Simulation summary

compound; space group; case; method; mean atomic volume [Å^3/atom]; experiment
OsOF2; Cmc21; -; r2SCAN+rVV10; 11.9; -
AcPaO4; Fd-3m; -; r²SCAN; 14.9; -
CuLi₃Cl₄; I-42m; -; r²SCAN; 20.0; -
MoO3·2H2O; Cm; -; r2SCAN+D4; 9.8; -
BaHfF6; Fm-3m; -; HSE; 24.4; -
Ru₃TaC; Pm-3m; -; GGA-PBE; 13.2; -
Rb2K2IrO4; C2/m; -; r²SCAN; 20.0; -
CrTa₄SiB₂; I4/mcm; no spin; GGA-PBE; 13.3; -
AlCs₃BrCl₅; F-43m; -; r²SCAN; 35.8; -
IrLu₃La₆; P6₃/mmc; -; r²SCAN; 33.4; -
AuYSe₂; Pnnm; -; r2SCAN+rVV10; 25.1; -
SnPtMgEu; F-43m; -; GGA-PBE; 21.6; -
ZrCuCsS₃; Cmcm; -; GGA-PBE; 24.5; -
Ta2Os; I4/mmm; -; GGA-PBE; 16.9; -
KCuTe; P-6m2; -; r²SCAN; 28.8; KCuTe (P63/mmc): volume 28.57 Å³/atom (diffraction)
Tl2PbSb2O5; Cm; no spin; vdW-DF-cx; 21.3; -